MgSbF5 [P2_1/c] by PBE -> volume 14.4 Å^3/atom
BaPbSn2O6 [Amm2], -4.5% biaxial strain in (100), no Poisson relaxation by r²SCAN (remark: doubtful) -> shortest Pb–neighbor distance in the first coordination shell 2.538 Å, largest Pb–ligand distance in the first coordination shell 2.538 Å
Ti4NbN5 [C2/m], +2.25% (100) biaxial strain by PBE -> largest Nb–ligand distance in the first coordination shell 2.215 Å, εzz (z normal to the (100) plane) -1.526 %
Pb2Sn4Se3Te3 [P2/m], -3.6% biaxial strain in the (001) plane by LDA -> E(ε) − E(0) 18.06 meV atom⁻¹, mean biaxial stress (tension positive) -2.570 GPa
NaEuZn2 [P4/mmm], P = 1.5 GPa by PET-OMat-S (machine-learned potential) -> volume 23.7 Å^3/atom
defect chalcopyrite mercury gallium selenide [I-4] by LDA -> harmonic average of the effective mass of holes over crystal directions 0.192 m_e
CrMoN2 [P3m1], -1% uniaxial deformation along [1-100] by PET-OMat-S (machine-learned potential) -> volume 9.2 Å^3/atom
NbRuCoAl [P4mm], -2.4% (001) biaxial strain by PBEsol (remark: without LO-TO splitting) -> highest Γ-point phonon frequency 367 1/cm
Ir2Ni6TaSi3 [Pm] by PET-OMat-S (machine-learned potential) -> arithmetic mean of the Voigt and Reuss shear moduli 56.28 GPa, Young's modulus (Voigt–Reuss–Hill average) 155.1 GPa, polycrystalline Poisson's ratio ν (Hill average) 0.378, longitudinal wave speed cL in a polycrystal 5.054 km s⁻¹, aggregate shear-wave velocity VS 2.239 km s⁻¹, Debye characteristic temperature from elastic data 325.5 K
Si4C3Ge [Pmm2], at 2 GPa by LDA -> volume 13.0 Å^3/atom
KAgTe [P4/nmm], +1% uniaxial deformation along [100] by RPBE -> computed Eg (direct) 0.985 eV
Al4Te2SeS [P3m1] by MACE-MPA-0+D3(BJ) (machine-learned potential) -> lowest zone-center optical phonon frequency (negative if imaginary) 28.90 1/cm
Sm2Co18Si4C3 [C2/m] by PBE -> volume 11.6 Å^3/atom
CsRe2P2 [I4/mmm] by LDA -> formation energy -0.27 eV/atom
HfPtSe4 [P2/m] by SevenNet-0+D3(BJ) (machine-learned potential) -> volume 21.7 Å^3/atom
wurtzite gallium(III) arsenide [P6_3mc], -1.5% (0001) biaxial strain by PBEsol -> εzz (z normal to the (0001) plane) 0.655 %
hexagonal PtSn by PBEsol -> density of states within about 0.2 eV of the Fermi energy 0.366 states/eV per atom, average Fermi velocity 9.672 10⁵ m/s, melting temperature 1405 K; vs experiment: melting point = 1549 K (polycrystal, differential thermal analysis)
W3NbGeSi7 [Cm] by optB88-vdW -> density of states within about 0.4 eV of the Fermi energy 0.224 states/eV per atom
NiAs-type ferrous sulfide, lattice fixed to that of FeSe by PBE -> magnetization M 1.48 μB per atom
PtPdNi2Si4 [Pm], +1% (001) biaxial strain by MACE-MPA-0 (machine-learned potential) -> volume 13.8 Å^3/atom
Hg2SSe [P3m1] by PBEsol -> bulk modulus B 55 GPa
Be2SbI [P3m1] by PBE+D3(BJ) (remark: doubtful: the gap is so narrow that the bands may be inverted) -> harmonic average of the effective mass of holes over crystal directions 0.352 m_e
MnSi [F-43m] by MACE-MPA-0 (machine-learned potential) -> energy relative to the P213 phase 1178 meV atom⁻¹
lanthanum lutetium oxide [P3m1] by rSCAN -> computed energy gap 4.51 eV; vs experiment: LaLuO3 (perovskite, Pnma): optical gap = 5.6 eV